Calculated properties

Al<sub>3</sub>As<sub>2</sub>P in No. 44
functional: DFT-r2SCAN
computed smallest direct gap: 1.936 eV

rhombohedral perovskite BiAlO<sub>3</sub>
functional: DD-RSH-CAM
computed smallest direct gap: 4.707 eV

BaSrCa<sub>2</sub>Sb<sub>2</sub>O in No. 107
functional: vdW-DF3-opt2
computed smallest direct gap: 0.601 eV

Rb<sub>2</sub>NaGaI<sub>4</sub> in No. 10, P = 1 GPa
functional: DFT (LDA)
computed smallest direct gap: 2.766 eV

Fr<sub>2</sub>AsOCl<sub>4</sub>F in No. 107, uniaxial strain ε = -2.4% along [001]
functional: DFT-PBEsol
computed smallest direct gap: 1.843 eV

CsP<sub>3</sub> in No. 140
functional: M06-SX
computed smallest direct gap: 2.152 eV

ilmenite-type sodium niobate, +2% isotropic strain within the (0001) plane
functional: DFT-HSE06
computed smallest direct gap: 5.511 eV
observed: unstrained NaNbO3 (Pbcm): smallest direct gap = 4.45 eV (295 K, spectroscopic ellipsometry)

cadmium selenide in No. 136, at the lattice parameters of CdS
functional: DFT-PBEsol
computed smallest direct gap: 0.856 eV
observed: unstrained CdSe (P63mc): band gap = 1.7 eV (bulk)

WSCl4 in P-1, at 0.5 GPa
functional: rVV10
computed smallest direct gap: 1.611 eV

ferroelectric LiNbO3 in R3c
functional: evGW@r2SCAN
computed smallest direct gap: 6.025 eV
observed: smallest direct gap = 4.3 eV (single crystal, 298 K, direct transition)

ScBr<sub>2</sub>I in No. 12, P = 2 GPa
functional: Hartree-Fock
computed smallest direct gap: 9.679 eV

TlInSeI<sub>6</sub> in No. 82
functional: DFT-r2SCAN
computed smallest direct gap: 1.440 eV

Pb<sub>2</sub>GaNbO<sub>6</sub> in No. 123
functional: DD-PBE0
computed smallest direct gap: 2.222 eV

PbCdSe<sub>2</sub> in No. 166, uniaxial strain ε = +1% along [0001]
functional: DFT-HSE06
computed smallest direct gap: 1.350 eV

In2Al2As3Sb in R3m
functional: DFT-HSE06
computed smallest direct gap: 0.229 eV

Si<sub>2</sub>CN<sub>4</sub> in No. 41, +0.75% shear, axes [001] and [100]
functional: GW (G0W0@r2SCAN)
computed smallest direct gap: 6.858 eV